DFT results

revPBE+D3(BJ) run on anti-CdCl2-type cesium oxide, -0.75% (0001) biaxial strain finished: hole conductivity effective mass (directional harmonic mean) = 2.422 m0, total energy per atom referenced to zero strain = 0.384 meV per atom, average of the two in-plane principal stresses (tension taken as positive) = -0.249 GPa
SevenNet-0 (machine-learned potential) run on triclinic K4O5Te [P-1] (remark: without LO-TO splitting) finished: highest Γ-point phonon frequency = 638 cm-1
PBE+U run on ilmenite-type nickel titanate, under uniaxial strain of +2.4% in the [1-100] direction finished: net magnetic moment μ = 0.40 Bohr magnetons per atom; vs lab value: unstrained NiTiO3 (R-3): saturation moment per atom 0.446 μB (in a saturating field, 1.5 K, pulsed-field magnetisation)
DFT (PBEsol) run on HfZr2N3 [P-3m1], +2.4% uniaxial strain along [11-20] finished: calculated band gap Eg = 0.00 eV
BLYP run on LaTiFe4Si4 [C2/m], +1.5% uniaxial strain along [010] finished: density of states within about 0.2 eV of the Fermi energy = 0.864 states/eV per atom
revPBE run on tetragonal KO6ScTi2 [P4/mmm] finished: me* = 0.68 m0
DFT (PBEsol) run on orthorhombic AlO6Si2 [C222] finished: longest O–X distance (X = first-shell neighbor) = 1.737 Å
DFT-LDA run on moganite (silica), under uniaxial strain of +1% in the [001] direction finished: calculated band gap Eg = 5.68 eV; vs lab value: unstrained SiO2 (α-quartz, P3121): band gap 8.9 eV
PBE+D3(BJ) run on 3C-SiC [F-43m], +0.75% biaxial strain in the (110) plane finished: total energy per atom referenced to zero strain = 2.041 meV per atom, average of the two in-plane principal stresses (tension taken as positive) = 4.193 GPa
DFT-LDA run on tetragonal AgCl2Li [I4_1/amd] finished: volume per atom = 17.7 Å³ per atom
BLYP run on IrPtPd2Si4 [Pm] finished: density of states within about 0.2 eV of the Fermi energy = 0.254 states/eV per atom
PET-OMat-S (machine-learned potential) run on monoclinic Li2NbO6Ta [C2/m], under uniaxial strain of -2.4% in the [100] direction finished: volume per atom = 12.5 Å³ per atom
DFT (PBEsol) run on HfNb2N3 [Immm] finished: ΔEf = -1.50 eV/atom
DFT (PBE) run on La3Co2Sn7 [Cmmm] finished: ΔEf = -0.57 eV/atom
PW91 run on cubic GePb [F-43m], at 4 GPa finished: bulk modulus = 54 GPa
SCAN run on trigonal AlCHfTa [P-3m1] finished: density of states within about 0.2 eV of the Fermi energy = 0.299 states/eV per atom